Computed values

tetragonal AlAgGeS₄ [I4̄] / HSE06 hybrid DFT / computed bandgap: 3.3 eV
IrPtNiSi3 [Pmm2] / HSE06 hybrid DFT / computed bandgap: 0.0 eV
orthorhombic ordered Mg₀.₄Zn₀.₆S₀.₄Se₀.₆ [Imm2], -1% biaxial strain in the (010) plane / HSE06 hybrid DFT / computed bandgap: 3.0 eV
triclinic C₂₂H₁₀Cl₄N₂ [P1̄], at 1.5 GPa / sX-LDA / computed bandgap: 1.6 eV
LaLi3Al2 [P6/mmm], +1% uniaxial strain along [11-20] / revTPSS / computed bandgap: 0.0 eV
monoclinic C₄MnNS₅ [C2/c], at 2 GPa / HSE12s / computed bandgap: 1.6 eV
rhombohedral yttrium nitride (Y₄N₃) [R3̄m], at 16 GPa / DFT (PBEsol) / computed bandgap: 0.0 eV
rhombohedral barium lanthanum ruthenium oxide (Ba₂LaRuO₆) [R3̄] / HSE06 hybrid DFT / computed bandgap: 2.2 eV
trigonal niobium chromium aluminum carbide (NbCr₃Al₂C₂) [P3m1], -3% biaxial strain in the (0001) plane / DFT (PBEsol) / computed bandgap: 0.0 eV
trigonal ordered WReS₂.₅Te₁.₅ [P3m1], -1% biaxial strain in the (0001) plane / rev-vdW-DF2 / computed bandgap: 0.0 eV
trigonal hafnium tungsten vanadium telluride (HfWVTe₆) [P3m1] / HSE06 hybrid DFT / computed bandgap: 0.0 eV
rhombohedral COS [R3m], at 4.5 GPa / r2SCAN-L / computed bandgap: 4.4 eV
rhombohedral CB₄Cl₆O [R3m], +4.5% shear strain between [0001] and [11-20] / HSE06+D3 / computed bandgap: 5.4 eV
Sn3TiSSe7 [Cm] / HSE06 hybrid DFT / computed bandgap: 0.5 eV
Cl [Cmce], +2.25% uniaxial strain along [100] / HSE06+D3 / computed bandgap: 4.3 eV
C4H4I2ZnN2 [C2/c], on the lattice of C4H4I2HgN2 / HSE06+D3(BJ) / computed bandgap: 2.6 eV
monoclinic C₅H₄O₃ [P2₁/c] / DD-PBE0 / computed bandgap: 6.6 eV
rhombohedral ordered NaMg₀.₅Hg₀.₅F₃ [R3] / evGW0@r2SCAN / computed bandgap: 6.4 eV
triclinic ordered KGaI₀.₅Br₂.₅ [P1] / evGW0@r2SCAN / computed bandgap: 2.3 eV
monoclinic francium yttrium lutetium sulfide (Fr₃YLu₂S₆) [C2/m], at 1 GPa / HSE06 hybrid DFT / computed bandgap: 3.0 eV
rhombohedral Sb₂S₂Se [R3m] / LDA (VWN) / computed bandgap: 0.3 eV; vs experiment: Sb2S2Se (alloy, Pnma): band gap 1.42 eV (film, optical transmission)
orthorhombic copper magnesium germanide (Cu₆MgGe) [Cmmm], P4/mmm order / HSE06 hybrid DFT / computed bandgap: 0.0 eV
orthorhombic ordered In₀.₄Al₀.₆P₀.₂As₀.₈ [Imm2] / GW (G₀W₀@r2SCAN) / computed bandgap: 2.0 eV
La2GeI2 [R-3m], at 6 GPa / rev-vdW-DF2 (remark: doubtful: the gap is so narrow that the bands may be crossed or inverted) / computed bandgap: 0.1 eV
monoclinic Pb₂SnCd₃As₃Sb₃ [Cm] / HSE06 hybrid DFT / computed bandgap: 0.0 eV
monoclinic rhodium telluride (Rh₃Te₄) [C2/m], on the lattice of Ti3Te4 / r2SCAN-L / computed bandgap: 0.0 eV; vs experiment: unstrained Rh3Te4 (Cr3S4 type, C2/m): band gap 0 eV (metallic, no gap)
cubic TiHfLaKO₆ [F4̄3m] / rev-vdW-DF2 / computed bandgap: 2.4 eV
rhombohedral CsClF₆ [R3̄] / mBJ / computed bandgap: 4.0 eV
tetragonal Ti₂Nb₃Ru₅ intermetallic [P4/mmm], at 10 GPa / HSE06 hybrid DFT / computed bandgap: 0.0 eV
rhombohedral nickel vanadium oxide (NiVO₃) [R3̄] / DFT (PBEsol) / computed bandgap: 0.0 eV
Pb2GeCdTe4 [Cmmm] / HSE06 hybrid DFT / computed bandgap: 0.0 eV
tetragonal TaAu₅ intermetallic [P4/mmm], +1.5% uniaxial strain along [100] / DFT (PBEsol) / computed bandgap: 0.0 eV